| formula | symmetry | system | method | remark | result | observed |
|---|---|---|---|---|---|---|
| La2PbI2 | R-3m, No. 166 | ε_biax = +1% in the (001) plane | M05-2X | - | calculated band gap E_g 2.81 eV | - |
| TaCoCu4 | F-43m | - | MACE-MPA-0 (machine-learned potential) | without LO-TO splitting | highest phonon wavenumber at q = 0 (without LO–TO splitting) 345 cm⁻¹ | - |
| VNi5 | F-43m, No. 216 | at the lattice parameters of TaNi5 | SOGGA | - | DOS near E_F (about ±0.2 eV) 0.887 states/eV per atom | - |
| YLuCr2O8 | I-4m2, No. 119 | ↑↓↑↓ spin stacking of (001) planes | PBEsol | - | DOS near E_F (about ±0.4 eV) 0.440 states/eV per atom; largest local magnetic moment (spin contribution) 0.805 μ_B; total energy with respect to the ferromagnetically initialized calculation 32.24 meV per Cr atom | - |
| LaTaN2O | P4mm, No. 99 | - | r²SCAN | - | heat of formation -2.17 eV atom⁻¹ | - |
| RhCuZn4 | C2/m, No. 12 | - | r²SCAN | - | calculated band gap E_g 0.00 eV | - |
| C2H6N4O2 | P21/c, No. 14 | - | HSE06+D3 | - | calculated band gap E_g 4.22 eV | - |
| CsCl-type CoSi | Pm-3m | +0.8% uniaxial strain along [001] | rSCAN | doubtful: the average over energy may be far from the value at the Fermi level itself, and can even change the other way | DOS near E_F (about ±0.2 eV) 0.520 states/eV per atom | - |
| AgBC4N4 | P-43m | at 3 GPa | vdW-DF-cx | - | electron effective mass m* 2.82 m₀ | - |
| Ag3In2 | P-3m1, No. 164 | - | TM | - | heat of formation 0.00 eV atom⁻¹ | - |
| Ru2CoCu5 | P3m1, No. 156 | - | PET-OMat-S (machine-learned potential) | - | frequency of the lowest Γ-point optical mode (negative values denote imaginary frequencies) 40.94 cm⁻¹ | - |
| HfCo6Ge6 | P6/mmm, No. 191 | ε_biax = +1.6% in the (10-10) plane | r²SCAN | - | unit-cell parameter c 7.803 Å; D_calc 9.429 g/cm^3; mean NN distance 2.454 Å; smallest first-neighbour distance of cobalt 2.417 Å; maximum distance from Co to its first-shell neighbors 2.638 Å; out-of-plane strain normal to (10-10) -1.006 % | - |
| CdHfF6 | R-3 | - | PBEsol | - | heat of formation -3.15 eV atom⁻¹ | - |
| W3Cr2 | P4/mmm, No. 123 | - | r²SCAN | - | unit-cell parameter a 3.047 Å; unit-cell parameter c 15.24 Å; D_calc 15.38 g/cm^3; mean NN distance 2.628 Å | - |
| C2H2N2O | Pnma, No. 62 | P = 1 GPa | HSE06+D3 | - | V/N 10.7 A^3/atom | - |
| Mn2CSb | P63/mmc, No. 194 | - | SCAN | doubtful: it includes the strain energy of another functional's geometry | heat of formation 0.08 eV atom⁻¹ | - |
| Al2NiAg3 | C2/m, No. 12 | - | PBEsol | - | V/N 15.2 A^3/atom | - |
| C5H4P2O3Te2 | P-1 | - | rVV10 | without LO-TO splitting | highest phonon wavenumber at q = 0 (without LO–TO splitting) 2332 cm⁻¹ | - |
| C2HgN2 | I-42d, No. 122 | P = 6 GPa | PET-OMat-S+D3(BJ) (machine-learned potential) | - | V/N 15.9 A^3/atom | C2HgN2 (I-42d) at ambient pressure: volume = 20.64 Å³/atom (diffraction) |
| Zr5NiZn4 | P4/mmm, No. 123 | ε_biax = -0.8% in the (001) plane | MACE-MPA-0 (machine-learned potential) | - | V/N 18.1 A^3/atom | - |
| MnSn2 | I4/mcm, No. 140 | ε_biax = +1.2% in the (110) plane | mBEEF | - | magnetization M 1.17 Bohr magnetons per atom | - |
| HfIrSn | Pnma, No. 62 | - | PBEsol | - | DOS near E_F (about ±0.4 eV) 0.471 states/eV per atom; E − E(P-62m) 171.3 meV atom⁻¹ | - |
| ZnO | R3m | -2% biaxial strain in the (10-10) plane | HSE06 | - | V/N 11.8 A^3/atom | unstrained ZnO (P63mc): volume = 11.90 Å³/atom (293 K, diffraction) |
| C10H12As2O4 | P-1, No. 2 | - | rVV10 | doubtful | m_h* (harmonic average over directions) 4.020 m₀ | - |
| SrCaB4C4 | P4/mcc, No. 124 | - | MVS | - | electron effective mass m* 0.75 m₀ | - |
| Ag2MoO4 | Fd-3m | - | LDA | - | calculated band gap E_g 1.82 eV | optical gap = 3.38 eV (the highest of five samples, the lowest being 3.30 eV, at an unstated temperature, by diffuse reflectance, on a powder) |
| Y2SnTe4 | Cm, No. 8 | P = 1.5 GPa | LDA | - | calculated band gap E_g 0.54 eV | - |
| Cs2SnH5F | I4mm, No. 107 | - | r²SCAN | - | D_calc 3.738 g/cm^3; mean NN distance 2.159 Å; unit-cell parameter a 6.215 Å; unit-cell parameter c 9.399 Å; average distance from the Cs site to its 12 nearest neighbors 3.201 Å | - |
| Mg3Y2Co2 | Cmmm, No. 65 | - | HSE06 | - | calculated band gap E_g 0.00 eV | - |
| HfSSe | C2/m | at 3 GPa | PET-OMat-S+D3(BJ) (machine-learned potential) | - | V/N 21.5 A^3/atom | - |
| Na5InF8 | R-3m | started as C2/m | WC | doubtful: it includes the strain energy of another functional's geometry | heat of formation -2.68 eV atom⁻¹ | - |
| Sn4Si2TeSe | P-6m2 | - | PET-MAD-S 1.6 (machine-learned potential) | - | V/N 25.2 A^3/atom | - |